Simulation summary

N12 gives SrAlSi (P4/nmm) (on the lattice of CaAlSi) a DOS near EF (about ±0.2 eV) of 0.647 states/eV per atom.
HSE06 gives ScRhNiZn (No. 216) a lowest zone-center optical phonon frequency (negative if imaginary) of 165.6 cm-1.
MACE-MPA-0 (machine-learned potential) gives SrZnO2 (No. 152) a volume of 16 Å³/atom. Experiment gives SrZnO2 (Pnma) a volume of 13.90 Å³/atom (diffraction).
PBEsol predicts that RbHS (R3m) (on the lattice of CsHS) has a calculated band gap of 2.8 eV.
PBEsol predicts that YGaN2 (No. 115) (-0.5% uniaxial strain along [100]) has a ΔE vs. the undeformed cell of 0.199 meV atom⁻¹ and an axial stress under uniaxial loading (tensile positive) of -0.724 GPa.
HSE06 predicts that Al3As2Bi (No. 44) has a calculated band gap of 1.3 eV.
HSE12s gives InGaNBi (No. 156) a volume of 23 Å³/atom.
r2SCAN predicts that alpha-MgH2 (No. 136) (at 3 GPa) (remark: doubtful: two programs disagree under PBEsol) has an isotropically averaged linear thermal expansion coefficient (TEC) at 300 K of 3.423 ×10⁻⁶ K⁻¹.
PET-MAD-S 1.6 (machine-learned potential) predicts that SrPt2Zn3 (P6/mmm) has an E_form of -0.7 eV/atom.
LDA predicts that Ag2CdSnS4 (No. 6) (+4.5% uniaxial strain along [100]) (remark: without LO-TO splitting) has a highest-frequency Γ mode without LO–TO splitting of 335 cm-1.
PBEsol gives Li3AgSi2O6 (No. 4) a me* of 0.56 mₑ.
r2SCAN gives CaInO2I (No. 12) a lowest zone-center optical phonon frequency (negative if imaginary) of 47.59 cm-1.
PBEsol gives YAl (Cmcm) (remark: without LO-TO splitting) a highest-frequency Γ mode without LO–TO splitting of 319 cm-1.
PET-OMAD-S+D3(BJ) (machine-learned potential) gives GaPS2Se2 (C2) (remark: doubtful: it relaxed to a cell whose proportions differ from the given one's by over 8%) a volume of 22 Å³/atom.
PET-MAD-S 1.6 (machine-learned potential) gives BaMgBiF (No. 129) (+1% biaxial strain in the (001) plane) a volume of 27 Å³/atom.
HSE06 predicts that Ca4Zn3HgAs4 (No. 1) has a volume of 24 Å³/atom.
PET-MAD-S 1.6 (machine-learned potential) predicts that LaYTl2Te2S2 (P2/m) has a polycrystalline shear modulus in the Voigt-Reuss-Hill approximation of 19.32 GPa, an E_VRH of 48.24 GPa, an ω_max(Γ) of the simulation cell of 227.2 cm-1, a νH of 0.249, an isotropic aggregate VP of 3.103 km/s and a polycrystalline transverse sound velocity of 1.794 km/s.
HSE06 predicts that LiBC (No. 187) has a DOS near EF (about ±0.2 eV) of 0.032 states/eV per atom.
HSE06 predicts that BeCu4S4Te (R3m) has an E_form of -0.3 eV/atom.
r2SCAN+D3(BJ) predicts that TeAsBr (No. 186) (on the lattice of TeAsCl) has a lowest zone-center optical phonon frequency (negative if imaginary) of 31.88 cm-1.
r2SCAN predicts that ScRuCo2C (P4/mmm) has a DOS near EF (about ±0.4 eV) of 0.404 states/eV per atom, a spin polarization near the Fermi level of -15.20 % and a maximum site-projected spin moment of 1.014 Bohr magnetons.
r2SCAN predicts that Ti4SiN3 (No. 166) has a volume of 11 Å³/atom.
SevenNet-0 (machine-learned potential) predicts that Mg2Sc2MoWO8 (No. 12) (remark: not the ground state; doubtful: it relaxed to a cell whose proportions differ from the given one's by over 8%) has a B0 of 114 GPa.
PET-OMat-S (machine-learned potential) predicts that BaMnSO (No. 11) has a volume of 21 Å³/atom.